Compound  Symmetry  System  Functional  Remark  Result  experiment
Hf2NiP(010) surface  P21/m, No. 11  thickness t = 7.1 Å  HSE06  -  calculated band gap 0.00 eV  -
ScTe  P63/mmc  In substituting for Sc, 1 in 16  LDA  -  near-Fermi-level density of states (DOS, window half-width ≈ 0.4 eV) 0.652 states/eV per atom  -
Sc3In2Te6  C2/m, No. 12  bismuth substitutional on indium (Bi_In), 1 in every 6 substituted  r²SCAN  -  near-Fermi-level density of states (DOS, window half-width ≈ 0.4 eV) 0.140 states/eV per atom  -
NaBa2O6I  I4/mmm, No. 139  fluorine substitutional on oxygen (F_O), 1 in every 18 substituted  r²SCAN  -  a 5.932 Å; c-axis length 8.413 Å; average nearest-neighbor distance at the doped site 2.105 Å; change in cell volume per atom 2.239 %  -
HfZrCS  R3m  (11-20) surface, 6.7 Å film  HSE06  doubtful: it includes the strain energy of another functional's geometry  surface energy γ 2.48 J/m²  -
MgCd3Te4  Cm  Ga substituting for Cd (site 2 of 3), 1 in 12  r2SCAN+rVV10  doubtful: the moment doesn't fit the electron count, so bands are partly filled on this k-mesh  net spin magnetisation per cell 0.630 μ_B; maximum spin magnetic moment on a single atom 0.159 μ_B  -
Ca2LaNbO6  Pc  -  HSE06  -  a 5.646 Å; cell length b 5.894 Å; c-axis length 9.919 Å  -
InGa3TeSe3  Cm, No. 8  -  r2SCAN+D4  -  formation energy per atom -0.57 eV per atom  -
HgI2Cl  P1, No. 1  -  HISS  -  calculated maximum gap around the Fermi energy 3.140 eV; calculated energy of the lowest unoccupied state relative to the highest occupied state 3.140 eV  -
VO2  I4/m  (100) surface, 15.0 Å film  PBEsol  -  work function 5.58 eV  VO2 (P21/c): work function 4.81 eV
PdAuIn(11-20) surface  R-3m, No. 166  thickness t = 8.8 Å  HSEsol+SOC  -  near-Fermi-level density of states (DOS, window half-width ≈ 0.2 eV) 0.271 states/eV per atom  -
Ag8In2Sn  C2/m, No. 12  -  HSE06  -  near-Fermi-level density of states (DOS, window half-width ≈ 0.4 eV) 0.239 states/eV per atom  -
YPtAl(010) surface  Pnma, No. 62  thickness t = 8.7 Å  PBEsol  -  work function 3.98 eV  -
ordered AlP0.5Sb0.5  Pmc21, No. 26  zinc substitutional on aluminum (Zn_Al) (site 2 of 2), 1 in every 16 substituted  PBEsol  -  substitution energy 0.73 eV  -
ε-tricobalt nitride  -  oxygen substitutional on nitrogen (O_N), 1 in every 6 substituted  HSE06  doubtful: the cell isn't fully relaxed  substitution energy -2.62 eV  -
Zr3Fe  P4/mmm, No. 123  zinc substitutional on iron (Zn_Fe), 1 in every 8 substituted  HSE12  -  near-Fermi-level density of states (DOS, window half-width ≈ 0.4 eV) 0.693 states/eV per atom; DOS spin polarization near E_F -1.34 %; maximum spin magnetic moment on a single atom 2.610 μ_B  -
Pd3CuIn2(110) surface  P4/mmm, No. 123  thickness t = 9.2 Å  r²SCAN  -  near-Fermi-level density of states (DOS, window half-width ≈ 0.2 eV) 0.423 states/eV per atom  -
B2 VRu  -  molybdenum substitutional on vanadium (Mo_V), 1 in every 16 substituted  r²SCAN  -  near-Fermi-level density of states (DOS, window half-width ≈ 0.4 eV) 1.243 states/eV per atom  -
Ag4Ni5  C2/m, No. 12  -  EAM (force field)  -  bulk modulus B 109 GPa  -
AuGaSe2(101) surface  I-42m, No. 121  thickness t = 10.3 Å  HISS  -  calculated E_g (direct) 2.967 eV  -
CrMoCN(11-20) surface  P3m1, No. 156  thickness t = 4.2 Å  PBEsol  -  calculated band gap 0.00 eV  -
Sr2Au2Bi  -  (110) film, approximately 14 Å thick, indexed in the ordered unit cell, with Ca on the outermost Sr sites  PBEsol  -  near-Fermi-level density of states (DOS, window half-width ≈ 0.2 eV) 0.303 states/eV per atom  -
NbRu2Al  P4/mmm  (110) surface, 4.4 Å film  LDA  -  calculated band gap 0.00 eV  -
IrPt3  Pm-3m, No. 221  -  PBEsol  -  volume 14.8 Å³/atom  -
Cr2CoB2(101) surface  P4/mbm, No. 127  thickness t = 5.2 Å  HISS  -  maximum spin magnetic moment on a single atom 3.508 μ_B  -
Sc12TiIn3  P4/mmm, No. 123  aluminum substitutional on indium (Al_In) (site 1 of 2), 1 in every 6 substituted  PET-OMAD-S (machine-learned potential)  -  substitution energy 0.23 eV  -
CoAl7  P2/m, No. 10  germanium substitutional on aluminum (Ge_Al) (site 2 of 5), doped with 3.57% germanium  revTPSS  -  near-Fermi-level density of states (DOS, window half-width ≈ 0.4 eV) 0.447 states/eV per atom  -
Ba4Cu4TeSSe4  P-1, No. 2  -  HSE06  doubtful: the cell and its end members may not have kept one structure  Ba2Cu2SSe2–Ba2Cu2TeSe2 mixing energy (C2/m endmembers as reference) 19.88 meV atom⁻¹  -
CdZn4SSe4  I-4m2  -  HSE06  -  formation energy per atom -0.86 eV per atom  -
kesterite copper zinc tin sulphide  -  oxygen substitutional on sulfur (O_S), 1 in every 16 substituted  PBEsol  -  substitution energy -0.48 eV  -
PtNi2Ga(100) surface  I-4m2, No. 119  thickness t = 3.7 Å  HISS  doubtful: it includes the strain energy of another functional's geometry  surface energy γ 2.04 J/m²  -
marcasite-type ruthenium diphosphide  -  -  PBEsol  -  volume 14.3 Å³/atom  volume 14.42 Å³/atom (diffraction)